{"formula": "Nb2RuSi2", "sg": "P4/mbm", "xc": "PET-MAD-S 1.6 (machine-learned potential)", "second-order elastic constant C44 [GPa]": 102.7, "VRH Poisson's ratio": 0.255, "polycrystalline P-wave velocity [km/s]": 6.741, "speed of sound (shear waves, polycrystal) [km/s]": 3.864, "Debye temperature (elastic) [K]": 518.8}
{"formula": "hexagonal Co3Sc2Ge", "sg": "P6_3/mmc", "xc": "SevenNet-0 (machine-learned potential)", "second-order elastic constant C44 [GPa]": 39.41, "highest Gamma-point phonon wavenumber of the calculated cell [cm^-1]": 315.1, "VRH Poisson's ratio": 0.340, "polycrystalline P-wave velocity [km/s]": 5.315, "speed of sound (shear waves, polycrystal) [km/s]": 2.618, "Debye temperature (elastic) [K]": 361.5}
{"formula": "chalcopyrite InCuSe2", "sg": "I-42d", "xc": "DFT-LDA", "second-order elastic constant C44 [GPa]": 34.57, "VRH Poisson's ratio": 0.341, "polycrystalline P-wave velocity [km/s]": 4.132, "speed of sound (shear waves, polycrystal) [km/s]": 2.031, "Debye temperature (elastic) [K]": 236.6, "lab value": "Poisson's ratio = 0.35 (polycrystal, 295 K, from pulse-echo speeds of sound), longitudinal speed of sound = 4.143 km/s (polycrystal, 295 K, ultrasonic pulse-echo), transverse speed of sound = 2.1 km/s (diamond-like, literature experiment), Debye temperature = 221.9 K (chalcopyrite)"}
{"formula": "Sc4Zr", "sg": "I4/m", "xc": "PET-OMAD-S (machine-learned potential)", "second-order elastic constant C44 [GPa]": 37.63, "VRH Poisson's ratio": 0.296, "polycrystalline P-wave velocity [km/s]": 4.910, "speed of sound (shear waves, polycrystal) [km/s]": 2.644, "Debye temperature (elastic) [K]": 308.8}
{"formula": "hexagonal Sc2MgN", "sg": "P6_3/mmc", "xc": "PET-OMat-S (machine-learned potential)", "second-order elastic constant C44 [GPa]": 18.01, "VRH Poisson's ratio": 0.291, "polycrystalline P-wave velocity [km/s]": 6.399, "speed of sound (shear waves, polycrystal) [km/s]": 3.471, "Debye temperature (elastic) [K]": 440.8}
{"formula": "rhombohedral Ni6Fe", "sg": "R-3", "xc": "MACE-MPA-0 (machine-learned potential)", "second-order elastic constant C44 [GPa]": 79.64, "VRH Poisson's ratio": 0.301, "polycrystalline P-wave velocity [km/s]": 6.115, "speed of sound (shear waves, polycrystal) [km/s]": 3.262, "Debye temperature (elastic) [K]": 487.1}
{"formula": "hexagonal PdBaO3", "sg": "P6_3mc", "xc": "BLYP", "second-order elastic constant C44 [GPa]": 9.88, "VRH Poisson's ratio": 0.330}
{"formula": "tetragonal Co2ZrP2", "sg": "I4/mmm", "xc": "MACE-MPA-0 (machine-learned potential)", "second-order elastic constant C44 [GPa]": 77.17, "VRH Poisson's ratio": 0.326, "polycrystalline P-wave velocity [km/s]": 6.558, "speed of sound (shear waves, polycrystal) [km/s]": 3.334, "Debye temperature (elastic) [K]": 477.2}
{"formula": "rhombohedral YNa3Cl6", "sg": "R-3", "xc": "r²SCAN", "second-order elastic constant C44 [GPa]": 13.63, "VRH Poisson's ratio": 0.303, "polycrystalline P-wave velocity [km/s]": 4.017, "speed of sound (shear waves, polycrystal) [km/s]": 2.135, "Debye temperature (elastic) [K]": 238.6}
{"formula": "trigonal PoSbBr", "sg": "P3m1", "xc": "DFT-LDA", "second-order elastic constant C44 [GPa]": 22.86, "VRH Poisson's ratio": 0.276}
{"formula": "hexagonal CaBaAs2", "sg": "P-6m2", "xc": "MACE-MPA-0 (machine-learned potential)", "second-order elastic constant C44 [GPa]": 22.05, "VRH Poisson's ratio": 0.255, "polycrystalline P-wave velocity [km/s]": 3.846, "speed of sound (shear waves, polycrystal) [km/s]": 2.204, "Debye temperature (elastic) [K]": 230.1}
{"formula": "Sc2GeO5", "sg": "I41/amd", "xc": "rigid-ion Morse (force field)", "second-order elastic constant C44 [GPa]": 88.05, "highest Gamma-point phonon wavenumber of the calculated cell [cm^-1]": 983.9, "VRH Poisson's ratio": 0.291, "polycrystalline P-wave velocity [km/s]": 8.689, "speed of sound (shear waves, polycrystal) [km/s]": 4.714, "Debye temperature (elastic) [K]": 663.0}
{"formula": "tetragonal TiPbO3", "sg": "P4mm", "xc": "r²SCAN", "second-order elastic constant C44 [GPa]": 59.04, "VRH Poisson's ratio": 0.251, "polycrystalline P-wave velocity [km/s]": 4.046, "speed of sound (shear waves, polycrystal) [km/s]": 2.333, "Debye temperature (elastic) [K]": 327.7, "lab value": "C44 = 71 GPa (single crystal, Brillouin scattering), Poisson's ratio = 0.2 (perovskite, ceramic, approximate), Debye temperature = 337 K (polycrystal, calorimetric, specific heat)"}
{"formula": "tetragonal Cu3SbTe4", "sg": "I-42m", "xc": "PET-OMat-S (machine-learned potential)", "second-order elastic constant C44 [GPa]": 18.89, "VRH Poisson's ratio": 0.369, "polycrystalline P-wave velocity [km/s]": 3.400, "speed of sound (shear waves, polycrystal) [km/s]": 1.547, "Debye temperature (elastic) [K]": 169.9}
{"formula": "MnAl5", "sg": "P6322", "xc": "PET-OMat-S (machine-learned potential)", "second-order elastic constant C44 [GPa]": 65.05, "VRH Poisson's ratio": 0.232, "polycrystalline P-wave velocity [km/s]": 7.107, "speed of sound (shear waves, polycrystal) [km/s]": 4.198, "Debye temperature (elastic) [K]": 569.0}
{"formula": "AgZn2BO4", "sg": "I-42m", "xc": "MACE-MPA-0 (machine-learned potential)", "second-order elastic constant C44 [GPa]": 68.08, "VRH Poisson's ratio": 0.346, "polycrystalline P-wave velocity [km/s]": 5.946, "speed of sound (shear waves, polycrystal) [km/s]": 2.883, "Debye temperature (elastic) [K]": 435.3}